Simulation summary

We ran PET-OMat-S (machine-learned potential) on orthorhombic Sc₃Co₄Si₄ (#71) and found that its enthalpy of formation is -0.76 eV per atom.
When cubic LiNbPtZn (#216) is calculated with RPA@r2SCAN, the enthalpy of formation is -0.48 eV per atom.
We ran SCAN on rhombohedral NbSiC₂ (#160) (remark: doubtful: it includes the strain energy of another functional's geometry) and found that its enthalpy of formation is 0.37 eV per atom.
We ran optPBE-vdW on YbLa2O4I (P4/mmm) and found that its enthalpy of formation is -3.06 eV per atom.
We ran HSE06+D3(BJ) on monoclinic In₃BN₂Sb₂ (#6) and found that its enthalpy of formation is 0.04 eV per atom.
When HfTaSnSe6 (Cm) is calculated with MS2 (remark: doubtful: it includes the strain energy of another functional's geometry), the enthalpy of formation is -0.82 eV per atom.
We ran mBEEF on tetragonal Sr₃CaS₄ (#123) and found that its enthalpy of formation is -2.40 eV per atom.
We ran PET-OMat-S (machine-learned potential) on rhombohedral NiB₄ (#166) and found that its enthalpy of formation is 0.01 eV per atom.
When Sn3S2Te4 (P3m1) is calculated with SevenNet-l3i5 (machine-learned potential) (remark: doubtful: it includes the strain energy of another functional's geometry), the enthalpy of formation is -0.14 eV per atom.
When rhombohedral K₃AlF₆ (#148) is calculated with PBEsol, the enthalpy of formation is -3.19 eV per atom. As measured, K3AlF6 (I41/a) has a formation enthalpy of -3330 kJ/mol, or -3.45 eV/atom (298 K, thermochemical tables).
When hexagonal Ni₇Pd₂ (#189) is calculated with MACE-MPA-0 (machine-learned potential), the enthalpy of formation is 0.11 eV per atom.
When monoclinic Zr₆SiGe₅ (#5) is calculated with MS2 (remark: doubtful: it includes the strain energy of another functional's geometry), the enthalpy of formation is -0.90 eV per atom.
When monoclinic TiNi₃Si₂ (#12) is calculated with r2SCAN, the enthalpy of formation is -0.63 eV per atom.
We ran MS-B86bl on cubic Sc₄Te₃Se (#225) (remark: doubtful: it includes the strain energy of another functional's geometry) and found that its enthalpy of formation is -1.19 eV per atom.
When monoclinic Pb₂Zn₄SSe₅ (#8) is calculated with PET-MAD-S 1.6 (machine-learned potential), the enthalpy of formation is -0.72 eV per atom.
When trigonal SiGeO₄ (#164) is calculated with LDA, the enthalpy of formation is -2.32 eV per atom.
When tetragonal MgCdRh₈Zn₄Si₂ (#139) is calculated with r2SCAN, the enthalpy of formation is -0.59 eV per atom.
When trigonal Ta₆C (#162) is calculated with r2SCAN, the enthalpy of formation is -0.09 eV per atom.
We ran PET-OMat-S (machine-learned potential) on Co2PtMn (Pmmm) (remark: not the ground state) and found that its enthalpy of formation is -0.02 eV per atom.
We ran MS2 on tetragonal Ti₄RuRh (#123) (remark: doubtful: it includes the strain energy of another functional's geometry) and found that its enthalpy of formation is -0.58 eV per atom.
When Hg3Zn3Se4Te2 (P3m1) is calculated with r2SCAN, the enthalpy of formation is -0.45 eV per atom.
When monoclinic Cu₄AuSn (#5) is calculated with r2SCAN, the enthalpy of formation is 0.02 eV per atom.
We ran SevenNet-0 (machine-learned potential) on cubic Ni₂CoPb (#216) and found that its enthalpy of formation is 0.27 eV per atom.
We ran PBEsol on hexagonal GeAs₂O₇ (#176) and found that its enthalpy of formation is -1.34 eV per atom.